{"compound": "Ca2CdTeO6", "space_group": "R3", "method": "HSE06 hybrid DFT", "calculated E_gap [eV]": 3.8, "experimental value": "Ca2CdTeO6 (P21/c): band gap 3.9 eV (powder, diffuse reflectance)"}